Simulation summary

TiSnO4 (space group P212121), on the lattice of TiVO4 | HSE06 | calculated direct gap Eg,dir 4.668 eV
ZrPt₂Se₅Te (space group Cm) | optB88-vdW (remark: doubtful: it includes the strain energy of another functional's geometry) | E_f -0.60 eV atom⁻¹
hexagonal WO3 (space group P6/mmm) | MS-PBEl (remark: doubtful) | reciprocal of the direction-averaged inverse hole effective mass 1.846 mₑ
In₆WO₁₂ (space group R3̄), (112̄0) in-plane biaxial strain of +0.75% | CAM-B3LYP | calculated direct gap Eg,dir 6.770 eV
V5C3P2 (space group R-3m), on the lattice of Ti5C3P2 | PBEsol+DMFT | max. long-lived d moment (PM state) 0.275 μ_B | largest instantaneous d-shell magnetic moment 1.806 μ_B | quasi-particle mass in units of the bare band mass 1.275
Fe₃Ir₂Pt₄Ni₃ (space group P2/m) | r2SCAN | electronic density of states near the Fermi level (within about 0.4 eV) 0.583 states/eV per atom | spin polarization ratio near the Fermi energy -21.80 % | largest local magnetic moment (spin contribution) 3.371 μ_B
Be₂Hf (space group P6/mmm), +0.75% strain applied along the [112̄0] axis | PBEsol | calculated band-gap energy 0.00 eV
Hg₂Al₃ (space group P3̄m1) | HSE06 | E_f 0.21 eV atom⁻¹
NaLi₂Y₃S₆ (space group C2/m) | HSE06 | bulk modulus B 49 GPa
BaYCuNiO₅ (space group P4mm) | r2SCAN-L | electronic density of states near the Fermi level (within about 0.2 eV) 0.432 states/eV per atom
TaCoGe (space group F4̄3m) | r2SCAN | lattice parameter along the a axis 5.664 angstrom | mass per unit volume 11.42 g/cm^3 | average nearest-neighbor distance ⟨dNN⟩ 2.453 angstrom
Ba₂SrCu₃As₃ (space group R32), R32 atomic arrangement with 67% mixed pairs | PBEsol | electronic density of states near the Fermi level (within about 0.4 eV) 0.309 states/eV per atom
Ti₃Cu₂In₃ (space group P6̄2m), (0001) in-plane biaxial strain of -0.8% | rVV10 | calculated band-gap energy 0.00 eV
Cd₃Mg₂Se₄Te (space group Imm2) | PBEsol | average volume per atom 28.4 Å³ per atom
MgCuZn₂O₄ (space group I4̄2m), pressure: 6 GPa | PBEsol | average volume per atom 11.3 Å³ per atom
thiocarbamide (CH₄N₂S) (space group P2₁/c) | HISS | CBM effective mass 1.08 mₑ
Mn₃Rh (space group P4̄m2), strained +1.8% in shear between [001] and [110] | PBEsol | electronic density of states near the Fermi level (within about 0.4 eV) 1.106 states/eV per atom | largest local magnetic moment (spin contribution) 2.024 μ_B | E_strained − E_unstrained 1.922 meV/atom | shear stress σs 2.879 GPa; vs experimental value: unstrained Mn3Rh (Pm-3m): ordered moment = 3.6 μB (for Mn, 77 K, neutron powder diffraction)
CoZr₄N₅ (space group I4/m) | PBEsol (remark: not the ground state) | average volume per atom 11.4 Å³ per atom
WNb (space group Cmmm) | AM05 (remark: doubtful: it includes the strain energy of another functional's geometry) | ΔE relative to Cmme -12.97 meV/atom
CH3Cl3Sn (space group Pnma), at 2 GPa | MACE-MPA-0+D3(BJ) (machine-learned potential) | average volume per atom 17.4 Å³ per atom; vs experimental value: CH3Cl3Sn (Pnma) at ambient pressure: volume = 20.38 Å³/atom (293 K, diffraction)
YScO₄ (space group Cm) | SevenNet-0 (machine-learned potential) | average volume per atom 12.1 Å³ per atom
La6CoSn2 (space group P-62m), +1.5% biaxial strain in the (0001) plane | r2SCAN | electronic density of states near the Fermi level (within about 0.2 eV) 1.275 states/eV per atom | E_strained − E_unstrained 3.315 meV/atom | ⟨σ∥⟩ (tension positive) 1.120 GPa
Y₄SnTe₄ (space group C2/m), (100) in-plane biaxial strain of +1.5% | MACE-MPA-0 (machine-learned potential) | average volume per atom 33.9 Å³ per atom
C₇H₆N₂ (space group P2₁) | HSE06+D3 | calculated direct gap Eg,dir 4.529 eV